{"compound": "MoWSi2C4", "space_group": "P3m1", "method": "r²SCAN", "mean density of states in a window of roughly ±0.2 eV centred on EF [states/eV per atom]": 0.419}
{"compound": "CsCaCO3F", "space_group": "P-6m2", "method": "GW (G0W0 from r2SCAN)", "calculated band gap [eV]": 6.96}
{"compound": "ideal β-cristobalite gallium(III) phosphate", "method": "r²SCAN", "calculated density [g/cm³]": 2.443, "average nearest-neighbor distance ⟨dNN⟩ [angstrom]": 1.565, "length of lattice vector a [angstrom]": 7.651, "⟨dNN⟩ (P site, 4-fold coordination) [angstrom]": 1.519, "experiment": "GaPO4 (P3121): density = 3570 kg/m³"}
{"compound": "NbTeS", "space_group": "P2/m", "method": "HSE06+D3(BJ)", "mean density of states in a window of roughly ±0.4 eV centred on EF [states/eV per atom]": 0.419, "frequency of the highest optical mode at Γ in the computed cell [cm-1]": 378.5, "energy of mixing ΔE_mix (reference states: NbTe2 and NbS2, both in space group P-3m1) [meV/atom]": -8.936}
{"compound": "Pt2HfS3Se3", "space_group": "No. 156", "method": "rVV10", "single-crystal elastic constant C33 [GPa]": 39.22, "single-crystal elastic constant C44 [GPa]": 19.66, "isotropic Poisson ratio (VRH)": 0.233}
{"compound": "ordered HgGeP1.5Sb0.5", "space_group": "No. 5", "system": "lattice parameters set to Hg2Ge2P3As values", "method": "HSEsol", "calculated Eg^dir [eV]": 0.669}
{"compound": "L12 ZrAl3", "space_group": "Pm-3m", "system": "at 6 GPa", "method": "SevenNet-0 (machine-learned potential)", "volume per atom [Å³/atom]": 16.4, "experiment": "ZrAl3 (I4/mmm) at ambient pressure: volume = 17.34 Å³/atom (diffraction)"}
{"compound": "L21 SnCuRh2", "method": "r²SCAN", "remark": "without LO-TO splitting", "top zone-centre optical mode [cm-1]": 210}
{"compound": "Sn2HfBa3O9", "space_group": "No. 164", "method": "GGA-PBEsol", "effective mass of electrons [m_0]": 0.30}
{"compound": "HgPO2I", "space_group": "P21/m", "method": "rVV10", "remark": "doubtful: it relaxed to a cell whose proportions differ from the given one's by over 8%", "mh* (harmonic average over directions) [m_0]": 1.077, "frequency of the highest optical mode at Γ in the computed cell [cm-1]": 861.6}
{"compound": "Zn2NbTi", "space_group": "No. 123", "system": "[100] axis strained uniaxially by -2%", "method": "HSE", "calculated band gap [eV]": 0.00}
{"compound": "SnPb3S4", "space_group": "No. 166", "system": "under biaxial strain of +2.4% in the (0001) plane", "method": "r²SCAN", "volume per atom [Å³/atom]": 26.7}